DFT results

NbCo4Cu [F-43m], neutral Co-on-Nb antisite, 24-atom cell, from the pure elements | r²SCAN | formation energy E_f 1.3 eV
orthorhombic K1 Li2 Sb1 [Pmmn, no. 59] | MACE-MPA-0 (machine-learned potential) | arithmetic mean of the Voigt and Reuss shear moduli 11.43 GPa | aggregate Young's modulus Y (VRH) 28.29 GPa | frequency of the highest optical mode at Γ in the computed cell 378.8 cm^-1 | Poisson's ratio ν_H in the Hill approximation 0.238 | polycrystalline longitudinal sound velocity 3.568 km s⁻¹ | polycrystalline transverse sound velocity 2.093 km s⁻¹
tetragonal B4 Hf1 Nb5 [P4/m, no. 83] | r²SCAN | enthalpy of formation -0.7 eV atom⁻¹
rhombohedral At2 F1 La1 [R3m, no. 160], sulfur dopant on an astatine site (site 1 of 2), 1 out of 14 | r²SCAN (remark: doubtful: it includes the strain energy of another functional's geometry) | ΔE_sub 1.5 eV
monoclinic Ba1 Bi1 La1 Ni1 O6 [Cm, no. 8] | r²SCAN | a 9.899 Å | unit-cell parameter b 5.752 Å | cell parameter along the c axis 5.828 Å
cubic In1 Ni1 Pd1 Y1(110) surface [F-43m, no. 216], slab thickness = 9.3 Å | PBEsol | calculated band gap 0.0 eV
cubic Al1 Mn1 Pt1 Ti1 [F-43m, no. 216] | MACE-MPA-0 (machine-learned potential) | enthalpy of formation -0.7 eV atom⁻¹
rhombohedral As1 N1 Ti2 [R3m, no. 160], neutral vacant titanium site (site 1 of 2), supercell of 28 atoms | r²SCAN | average outward displacement of the defect's nearest neighbors 0.105 Å | maximum host-atom displacement 0.120 Å
orthorhombic ordered Sn₂SbTe₀.₅Se₀.₅ [Fmm2, no. 42] | r²SCAN | average DOS within approximately ±0.4 eV of the Fermi level 0.412 states/eV per atom
tetragonal Au2 Ti1(101) surface [I4/mmm, no. 139], slab thickness = 6.3 Å | HISS (remark: doubtful: it includes the strain energy of another functional's geometry) | surface energy 2.0 J m-2
trigonal Ag1 Cd1 La1 P2 [P3m1, no. 156], nickel dopant on a silver site, 1 out of 9 | WC (remark: doubtful: the k-mesh, or the interpolation on it, may be too coarse) | total magnetization of the cell 0.499 μ_B | highest spin magnetic moment among all atomic sites 0.273 μ_B
hexagonal Ir1 Li2 Si3(10-10) surface [P6₃/mmc, no. 194], slab thickness = 12.9 Å | HSE06 | workfunction 3.7 eV
Al2SbBi [I-42d], (110) surface, 4.4 Å film | r²SCAN | electron affinity 3.6 eV
Sr2LaAl2Ge4 [C2/m] | PET-OMAD-S (machine-learned potential) | arithmetic mean of the Voigt and Reuss shear moduli 31.97 GPa | aggregate Young's modulus Y (VRH) 80.50 GPa | frequency of the highest optical mode at Γ in the computed cell 308.7 cm^-1 | Sr₃Al₂Ge₄–La₃Al₂Ge₄ mixing energy (C2/m endmembers as reference) 21.66 meV per atom | Poisson's ratio ν_H in the Hill approximation 0.259 | polycrystalline longitudinal sound velocity 4.327 km s⁻¹
ZrGeSeTe3 [Cmc21], sheet, 1 layer | HSE06+D3 | calculated band gap 1.6 eV
InGaAl3Sb5 [P1], As substituting for Sb (next to 2 Al and 2 In), 1 in 15 | DD-r²SCANH | calculated maximum bandgap in the neighbourhood of the Fermi energy 1.365 eV | calculated gap between the highest occupied and lowest unoccupied levels 1.365 eV
trigonal ordered Cd₀.₂₅Zn₀.₇₅Se₀.₅Te₀.₅(11-20) surface [P3m1, no. 156], slab thickness = 10.5 Å | SevenNet-0 (machine-learned potential) | surface energy 0.1 J m-2
gamma′-TaCo₃, ruthenium dopant on a tantalum site, 1 out of 8 | PBEsol | average DOS within approximately ±0.4 eV of the Fermi level 1.100 states/eV per atom
Au8Ag3 [C2/m], (100) surface, 8.8 Å film | r²SCAN | average DOS within approximately ±0.2 eV of the Fermi level 0.288 states/eV per atom
trigonal Al3 Cu1 Ni1 Pt1 [P3m1, no. 156], silver dopant on a copper site, 1 out of 6 | r²SCAN | ΔE_sub 0.8 eV
tetragonal Au1 Ir1 Ti4(110) surface [P4/mmm, no. 123], slab thickness = 6.4 Å | r²SCAN | workfunction 4.0 eV
cubic calcium metagermanate perovskite [Pm-3m, no. 221] | MACE-MPA-0 (machine-learned potential) | arithmetic mean of the Voigt and Reuss shear moduli 116.3 GPa | aggregate Young's modulus Y (VRH) 279.0 GPa | C11 276.6 GPa | C12 93.41 GPa | C44 136.5 GPa | Poisson's ratio ν_H in the Hill approximation 0.199; vs experiment: CaGeO3 (perovskite, Pnma): shear modulus 109 GPa (isotropic aggregate value)
tetragonal Fe2 Nd2 O3 Se2 [I4/mmm, no. 139] | PBEsol | highest spin magnetic moment among all atomic sites 2.914 μ_B
Mg2ZnN2 [C2/m] | BEEF-vdW | calculated band gap 0.8 eV
tetragonal Ir1 Nb1 Sr1(100) surface [P4/nmm, no. 129], slab thickness = 9.1 Å | r²SCAN+D3(BJ) | average DOS within approximately ±0.2 eV of the Fermi level 1.104 states/eV per atom
rhombohedral Ca2 Ga1 Mg3 [R-3m, no. 166], tin dopant on a gallium site, 1 out of 4 | r²SCAN | a 6.019 Å | cell parameter along the c axis 14.93 Å | average distance from the impurity site to the 6 nearest atoms 3.100 Å | per-atom volume change ΔV/V_0 1.268 %
Hf3Cu [P4/mmm] | r²SCAN | enthalpy of formation -0.1 eV atom⁻¹
antiferrodistortive strontium titanate | HSE06 | calculated maximum bandgap in the neighbourhood of the Fermi energy 3.395 eV | calculated gap between the highest occupied and lowest unoccupied levels 3.395 eV; vs experiment: band gap 3.25 eV (perovskite, single crystal, 8 K, time-gated photoluminescence)
monoclinic ordered In₀.₅Ga₀.₅As₀.₅Sb₀.₅(010) surface [Cm, no. 8], slab thickness = 10.8 Å | PBEsol | calculated band gap 0.6 eV
orthorhombic Al2 B2 Co1 Mn2(100) surface [Cmmm, no. 65], slab thickness = 4.3 Å | PBEsol+DMFT | largest local d moment surviving at long times in the paramagnet 2.947 μ_B | largest instantaneous d-electron local moment 3.256 μ_B
In1 Ni2 Sn2, (100)-oriented film, t_film ≈ 9 Å, surface ∥ parent {100}_tet | WC | average DOS within approximately ±0.2 eV of the Fermi level 0.452 states/eV per atom
Pb2Sn2SSe3 [P4mm] | PBEsol | enthalpy of formation -0.5 eV atom⁻¹